First-principles data

[PBEsol] Sn2Mn (I4/mcm): magnetic moment per atom = 0.66 Bohr magnetons per atom
[r²SCAN] Sr2MgAl3 (Cm): near-Fermi-level density of states (DOS, window half-width ≈ 0.2 eV) = 0.424 states/eV per atom
[WC] Ce2STeH2 (P-3m1): calculated energy band gap = 0.00 eV
[PBEsol] GaAl2Fe9 (C2/m), C2/m configuration: formation energy = -0.17 eV/atom
[optPBE-vdW] BiIn2Cu2Co2Sb (P1), P1-type order, 67% pairs of dissimilar atoms (remark: doubtful: it includes the strain energy of another functional's geometry): formation energy = 0.15 eV/atom
[LDA] Ta5Ag3 (C2/m), +1.6% biaxial strain in the (010) plane: near-Fermi-level density of states (DOS, window half-width ≈ 0.2 eV) = 0.866 states/eV per atom
[PET-MAD-S 1.6+D3(BJ) (machine-learned potential)] Cd2Al2Se3Te2 (P-3m1), +3% biaxial strain in the (0001) plane: E_strain = 14.18 meV/atom, average in-plane stress (σxx + σyy)/2 (tensile > 0) = 2.715 GPa
[MACE-MPA-0 (machine-learned potential)] Ga2AlN2P (P3m1): incompressibility = 108 GPa
[r²SCAN] Pd4V3Ta (Amm2): calculated density = 10.68 g/cm^3, ⟨dNN⟩ = 2.600 Å
[EAM (force field)] Fe6PtCo (P-6m2) (remark: not the ground state): average volume per atom = 11.6 Å³ per atom
[HSE03] roquesite (InCuS2): calculated minimum direct band gap = 1.095 eV [lab value: band gap = 1.53 eV (chalcopyrite, single crystal, 300 K, spectroscopic ellipsometry)]
[HISS] Ti3Si (Fm-3m): average volume per atom = 15.3 Å³ per atom
[r²SCAN] Pt4RhCuTi6 (Fmmm): a = 5.619 Å, lattice constant b = 5.620 Å, c lattice constant = 22.73 Å, calculated density = 11.42 g/cm^3, ⟨dNN⟩ = 2.726 Å
[optB88-vdW] CoAgI4 (C2): maximum atom-resolved spin moment = 2.251 μ_B
[r²SCAN] Sc2GeTe (I-42d): orientationally averaged effective hole mass (harmonic average) = 0.934 m₀
[PBEsol] Mn2Fe5Zn (I4/mmm) (remark: doubtful): incompressibility = 191 GPa
[LDA] HfTi3O (Pm-3m): νH = 0.286, polycrystalline P-wave velocity = 5.931 km s⁻¹, transverse sound velocity vt of the polycrystalline aggregate = 3.248 km s⁻¹, Debye temperature (elastic) = 445.6 K
[PBEsol] Al2In3As2Sb3 (Cm), biaxially strained by +2% in the (001) plane (remark: doubtful: the gap is so narrow that the bands may be crossed or inverted): calculated minimum direct band gap = 0.077 eV
[RPA@PBEsol] NiRu2Si2 (P3m1) (remark: doubtful: it includes the strain energy of another functional's geometry): formation energy = 0.10 eV/atom
[r²SCAN] Cu3Nb2 (I4/mmm): a = 3.127 Å, c lattice constant = 14.63 Å, calculated density = 8.743 g/cm^3, ⟨dNN⟩ = 2.611 Å
[r²SCAN] PbGe4 (R-3m): average volume per atom = 26.0 Å³ per atom
[r²SCAN] Ru2FeAl (Fm-3m), spins up-up-down-down (remark: doubtful): ΔE vs. the FM-start solution = 119.2 meV per Fe atom
[r²SCAN] Sn2Ge5Te7 (R-3m), uniaxially strained by +2% along [0001]: avg. transverse strain εT = -0.622 %
[BEEF-vdW] C3H12GaN (R3m), at 6 GPa: calculated energy band gap = 5.64 eV
[BEEF-vdW] FePd2Ni6 (C2/m): magnetic moment per atom = 0.82 Bohr magnetons per atom
[r2SCAN+SOC] Ti2YGe4 (Immm), lattice parameters set to YSc2Ge4 values: calculated energy band gap = 0.00 eV
[r²SCAN] permingeatite (Cu3SbSe4), uniaxially strained by +2% along [001]: avg. transverse strain εT = -0.764 %
[r2SCAN+D3(BJ)] C10H10Fe (P21/c), at 2 GPa (remark: doubtful): orientationally averaged effective hole mass (harmonic average) = 9.062 m₀
[HSE06] ordered Mg0.5Cd0.5Se (Amm2): Debye temperature (elastic) = 176.5 K
[r²SCAN] AuRh6Cr (P4/mmm): formation energy = -0.01 eV/atom
[PET-OMat-S (machine-learned potential)] SnSe3 (P4/nmm): shear modulus (VRH average) = 15.49 GPa, isotropic Young's modulus in the Voigt–Reuss–Hill (VRH) scheme = 40.80 GPa, elastic stiffness c11 = 93.01 GPa, elastic stiffness c12 = 52.52 GPa, elastic stiffness c13 = 24.19 GPa, elastic stiffness c33 = 28.48 GPa
[PBEsol+DMFT] Ru4Fe5Si3 (Imm2): maximum PM-phase persistent d-shell moment = 2.593 μ_B, max. instantaneous d moment = 2.804 μ_B